DFT results

Rb4AuBr3 [Cmmm] by PBEsol -> calculated direct gap E<sub>g</sub>,dir 3.410 eV
CdGeBi2 [I-42d] by r2SCAN -> density 7.185 g/cm3, mean nearest-neighbour distance 2.797 angstrom, cell parameter a 6.623 angstrom, unit-cell edge length c 12.71 angstrom, average distance from the Bi site to its 4 nearest neighbors 2.831 angstrom
monoclinic YScSeS [Pm, #6] by SCAN (remark: doubtful: it includes the strain energy of another functional's geometry) -> E<sub>f</sub> -2.03 eV/atom
LaAlTa2O8 [Cmmm] by PBEsol -> V/N 12.4 A^3/atom
tetragonal Au<sub>4</sub>CuSi [P4/mmm, #123] by PET-OMat-S (machine-learned potential) -> lowest zone-center optical phonon frequency (negative if imaginary) 50.37 1/cm
cubic BaAg<sub>4</sub>La [F-43m, #216] by LAK -> V/N 27.4 A^3/atom
tetragonal ordered Rb<sub>0.5</sub>Na<sub>0.5</sub>InSi [P4mm, #99] by GAM -> lowest zone-center optical phonon frequency (negative if imaginary) 60.54 1/cm
trigonal EuMn<sub>2</sub>Sb<sub>2</sub> [P3m1, #156] by vdW-DF2 -> V/N 28.5 A^3/atom; vs lab value: EuMn2Sb2 (P-3m1): volume = 27.71 Å³/atom (diffraction)